First-principles data

| compound | space group | system | measured | theory | remark | result |
|---|---|---|---|---|---|---|
| Fe₃Co₃Pd₂ | Fmmm | - | - | r2SCAN meta-GGA | doubtful: it relaxed to a cell whose proportions differ from the given one's by over 8% | volume 12.6 Å³ per atom |
| LuNbCo₄ | F4̄3m | - | - | r2SCAN meta-GGA | - | density of states within about 0.2 eV of the Fermi level 1.239 states/eV per atom |
| ordered Cd₀.₆₂₅Hg₀.₃₇₅S | P3m1 | biaxially strained by -1.6% in the (112̄0) plane | - | PET-OMat-S+D3(BJ) (machine-learned potential) | - | volume 25.2 Å³ per atom |
| Ni₃Ge | Imma | lattice fixed to that of Pt₃Ge | - | HSE06 hybrid DFT | - | computed band gap 0.00 eV |
| TeSeO₄ | Ima2 | biaxially strained by -1.5% in the (100) plane | unstrained TeSeO4 (P1): volume 15.14 Å³/atom (diffraction) | GGA-PBEsol | - | volume 14.9 Å³ per atom |
| CuPO₃ | P4₂/mnm | - | - | HLE16 | - | mean electronic relative permittivity 2.491; long-wavelength refractive index (mean over directions) 1.578; birefringence (extraordinary less ordinary index) 0.131 |
| cubic BaTiO₃ | Pm3̄m | biaxially strained by -2.4% in the (001) plane | unstrained BaTiO3 (P4mm): electron mass 6.5 m_e | GGA-PBEsol | - | mean electron mass 0.56 electron masses |
| Ti4TaAl5 | P4/mmm | +0.8% biaxial strain in the (001) plane | - | r2SCAN meta-GGA | - | density of states within about 0.2 eV of the Fermi level 0.725 states/eV per atom; energy relative to the unstrained cell 1.204 meV/atom; mean in-plane stress, positive in tension 1.776 GPa |
| LaNiO₂ | P4/mmm | [001] axis strained uniaxially by +0.8% | - | optPBE-vdW | doubtful | volume 13.4 Å³ per atom |
| Cu3Au-type Ni₃Sn | - | [001] axis strained uniaxially by -2.4% | unstrained Ni3Sn (Pm-3m): volume 13.03 Å³/atom (diffraction) | GGA-PBEsol | - | volume 12.4 Å³ per atom |
| C₁₆H₁₄IN₃S₂ | P1 | under an applied pressure of 4.5 GPa | - | B1WC | - | computed smallest direct gap 3.523 eV |
| MoS₂ | P6̄m2 | - | MoS2 (hexagonal, P63/mmc): refractive index 4.7 (at 589 nm, single value for anisotropic crystal) | HSE06+D3(BJ) | - | onset of strong absorption (10 per μm) 2.300 eV; reflectance at 589 nm 37.52 %; refractive index at 589 nm 4.160; refractive index at 193 nm 2.299; extinction coefficient at 193 nm 2.726 |
| V₆CrGe | Pm3̄ | under an applied pressure of 9 GPa | - | GGA-PBEsol | - | density of states within about 0.2 eV of the Fermi level 0.780 states/eV per atom |
| Zn₃SeTe₂ | I4̄m2 | - | - | GGA-PBEsol | - | elastic Debye temperature 237.0 K |
| 2H-MoTe2 | P63/mmc | +0.75% biaxial strain in the (11-20) plane | - | r2SCAN+rVV10 | doubtful | mean electron mass 0.53 electron masses |
| Ba2IrAu | R3m | -2.4% biaxial strain in the (0001) plane | - | GGA-PBEsol | - | volume 35.9 Å³ per atom |
| ordered MgSi₀.₂₅Ge₀.₇₅P₀.₅As₁.₅ | P1 | - | - | HSEsol | - | computed band gap 1.82 eV |
| W₂Ru₅Al | Amm2 | lattice fixed to that of W₂Ru₅Co | - | HSE06 hybrid DFT | - | density of states within about 0.2 eV of the Fermi level 0.498 states/eV per atom |
| ScAuHg | P4/mmm | - | - | r2SCAN meta-GGA | - | energy of formation -0.58 eV per atom |
| Pd3Co4Ru | Cm | - | - | PET-OMat-S (machine-learned potential) | - | energy of formation 0.12 eV per atom |
| CrCo₇ | P4/mmm | - | - | GGA-PBEsol | doubtful | volume 10.3 Å³ per atom |
| YIn₂Ga₆ | P6/mmm | - | - | GGA-PBEsol | doubtful | mean distance to the nearest neighbour 2.780 Å; lattice constant a 8.002 Å; lattice constant c 3.262 Å |
| Nb2SSeTe2 | P3m1 | P3m1 order with 4% unlike pairs | - | DFT-LDA | - | density of states within about 0.4 eV of the Fermi level 0.815 states/eV per atom |
| Ge5Se4Te | I4/mmm | - | - | r2SCAN meta-GGA | - | volume 23.1 Å³ per atom |